Computed values

uranium nitride [#225] by OFR2 -> ΔHf -1.44 eV per atom; vs observed: formation enthalpy -294.6 kJ/mol, or -1.527 eV/atom (298 K)
cubic Sc2O3 [Ia-3] by LDA -> εs 15.7; vs observed: static permittivity 14
Br1 Cu1 Se3 [#53] by revPBE, Reuss's bound, as under hydrostatic pressure (remark: it relaxed far from the starting structure) -> incompressibility 10 GPa
C15 HoRh2 by HSE06 -> ΔHf -0.88 eV per atom
Mn15 Si26 [#122] by PBE -> ΔHf -0.42 eV per atom
Ba1 Fe2 Se3 [#62] by BEEF-vdW -> calculated direct gap Eg^dir 0.49 eV; vs observed: band gap 0.25 eV (single crystal, 300 K, optical conductivity onset from reflectivity)
Bi2 Ca1 Mg2 [#164] by revTPSS -> calculated bandgap 0.62 eV
spinel iron chromite by PBE0 -> calculated direct gap Eg^dir 3.92 eV; vs observed: FeCr2O4 (Fddd): band gap 2.5 eV (single crystal, 10 K, optical conductivity onset from reflectivity)
CsCl-type CsI [Pm-3m] by optB88-vdW -> incompressibility 14 GPa; vs observed: bulk modulus 11.89 GPa (CsCl structure, ultrasonic)
lithium orthoborate [#14] by HSE06+D3 -> ΔHf -2.42 eV per atom
spinel zinc ferrite by HSE06 -> orientation-averaged shear modulus G 79.1 GPa, effective isotropic Young modulus Y 208 GPa, Poisson's ratio of a randomly oriented polycrystal 0.314, C11 259 GPa, C12 150 GPa, C13 150 GPa; vs observed: shear modulus 62.5 GPa (single crystal, Hill average of ultrasonic elastic constants of Watanabe et al.), C11 233.8 GPa (single crystal, 0 K, ultrasound velocity), C12 140.8 GPa (single crystal, ultrasonic)
double perovskite barium nickel tungstate by rev-vdW-DF2 -> P-wave velocity 5.50 km s⁻¹, S-wave velocity VS 3.05 km s⁻¹, Debye temperature θD 428 K
CdCl2-type manganese(II) chloride by PBE+U -> lattice parameter along the a axis 3.771 Å, unit cell dimension c 20.229 Å; vs observed: a = 3.686 Å (CdCl2 type)
B3 Cs1 Ge1 O7 [#33] by r2SCAN -> ΔHf -2.40 eV per atom
forsterite (Mg2SiO4) [Pnma] by HSE06 -> ΔHf -2.93 eV per atom; vs observed: formation enthalpy -2174.4 kJ/mol (forsterite, 298 K, assessed for consistency with phase equilibria)
CoTa2O6 [P42/mnm] by r2SCAN -> ΔHf -2.69 eV per atom
kesterite copper zinc germanium sulfide [#82] by optB86b-vdW -> mean atomic volume 18.7 Å³/atom
BaHo2ZnO5 [Pnma] by revPBE+D3 (remark: of the electrons alone, at long wavelengths) -> refr. index 2.13, refractive index anisotropy (Δn) 0.0253
CdI2-type titanium ditelluride by OFR2 -> net magnetization 0.00 Bohr magnetons per atom
O1 S6 Sn2 Sr2 Zn1 [#113] by r²SCAN+rVV10 -> ΔHf -1.43 eV per atom
InSb2S4Cl [C2/m], on the r2SCAN+rVV10 structure by G0W0@r²SCAN -> calculated bandgap 2.38 eV; vs observed: band gap 1.8 eV (UV-vis diffuse reflectance)
indium(I) bromide [#63] by r2SCAN -> lattice parameter along the a axis 4.576 Å, length of lattice vector b 12.423 Å, unit cell dimension c 4.579 Å; vs observed: a = 4.46, b = 12.39, c = 4.73 Å (diffraction, on the paper's own axes)
chalcostibite CuSbS2 [Pnma] by B3LYP -> calculated direct gap Eg^dir 1.79 eV; vs observed: smallest direct gap 1.6 eV (300 K, optical absorption)
As1 Na1 Se2 [#61] by vdW-DF-cx -> ΔHf -0.52 eV per atom